{"formula": "intermetallic Sc4PdGa3", "sg": "P4/mmm", "case": "(110) surface, 4.7 Å slab", "xc": "HSE12", "calculated E_gap [eV]": 0.00}
{"formula": "InAlS3", "sg": "C2/m", "xc": "HISS+SOC", "calculated E_gap [eV]": 2.98}
{"formula": "tetragonal CsO2", "sg": "I4/mmm", "case": "(001) surface, 17.9 Å film", "xc": "GGA-PBEsol", "calculated E_gap [eV]": 0.00}
{"formula": "InGaNAs", "sg": "R3m", "case": "(11-20) surface, 5.6 Å film", "xc": "r²SCAN", "calculated E_gap [eV]": 0.47}
{"formula": "intermetallic CrPd4", "sg": "I4/m", "case": "(110) surface, 8.6 Å slab", "xc": "HSE", "remark": "not the ground state", "calculated E_gap [eV]": 0.00}
{"formula": "intermetallic Sc3Pt2Ga3", "sg": "P-62m", "case": "(10-10) surface, 6.1 Å slab", "xc": "optB88-vdW", "calculated E_gap [eV]": 0.00}
{"formula": "Sc3Se", "sg": "I-4", "case": "(100) surface, 11.0 Å film", "xc": "HSE", "calculated E_gap [eV]": 0.00}
{"formula": "intermetallic Ta8Zn", "sg": "I4/mmm", "case": "(110) surface, 13.6 Å slab", "xc": "GGA-PBEsol", "calculated E_gap [eV]": 0.00}
{"formula": "intermetallic MoCr", "sg": "Fd-3m", "xc": "GGA-PBEsol", "calculated E_gap [eV]": 0.00}
{"formula": "LaScP", "sg": "I4/mmm", "case": "(100) surface, 8.3 Å film", "xc": "TASK", "calculated E_gap [eV]": 0.00}
{"formula": "intermetallic HfCuZn", "sg": "P-62m", "xc": "BLYP", "calculated E_gap [eV]": 0.00}
{"formula": "CdInSbSe", "sg": "R3m", "case": "(11-20) surface, 9.0 Å slab", "xc": "HSE", "calculated E_gap [eV]": 1.73}
{"formula": "W3Te4 (tungsten telluride)", "case": "slab cut parallel to the (10-11) plane, about 14 Å thick, with sulfur in place of the outermost tellurium", "xc": "HSE12s", "calculated E_gap [eV]": 0.00}
{"formula": "12H-CdI2", "sg": "P-3m1", "case": "2D sheet, 1-layer-thick film", "xc": "r2SCAN+D4", "calculated E_gap [eV]": 2.93, "experimental value": "CdI2 (P63mc): band gap = 3.2 eV (an indirect gap, at an unstated temperature, by optical absorption, on a single crystal)"}
{"formula": "MgLaYAl", "sg": "F-43m", "xc": "HSE", "calculated E_gap [eV]": 0.00}
{"formula": "InAl2BAs4", "sg": "R3m", "case": "(11-20) surface, 5.9 Å slab", "xc": "DFT-LDA", "remark": "doubtful: the gap is so narrow that the bands may be crossed or inverted", "calculated E_gap [eV]": 0.06}
{"formula": "Si2GeSn", "sg": "Ama2", "case": "(100) surface, d_slab = 8.0 Å, hydrogen termination", "xc": "GGA-PBEsol", "calculated E_gap [eV]": 0.92}
{"formula": "Ba3Os2RuRh3P6", "sg": "F222", "xc": "HSEsol", "calculated E_gap [eV]": 0.00}
{"formula": "YBiO4 (yttrium bismuth oxide)", "sg": "C2/c", "case": "(010) surface, 16.6 Å slab", "xc": "DFT-LDA", "calculated E_gap [eV]": 0.94}
{"formula": "intermetallic IrIn3", "sg": "Pnma", "case": "(100) surface, 3.7 Å slab", "xc": "HSE", "calculated E_gap [eV]": 0.00, "experimental value": "bulk IrIn3 (P42/mnm): band gap = 0 eV (metallic, no gap)"}
{"formula": "intermetallic MgZrRh", "sg": "Pnma", "xc": "GGA-PBEsol", "calculated E_gap [eV]": 0.00}
{"formula": "CsAgCdTe2", "sg": "I-4m2", "case": "(100) surface, 4.6 Å film", "xc": "N12-SX", "calculated E_gap [eV]": 1.92}
{"formula": "MgCu2Se2 (magnesium copper selenide)", "sg": "R-3m", "case": "(11-20) surface, 15.7 Å slab", "xc": "WC", "calculated E_gap [eV]": 0.35}
{"formula": "Ti3Cu", "sg": "P4/mmm", "case": "(110) surface, 8.1 Å film", "xc": "HSE", "calculated E_gap [eV]": 0.00}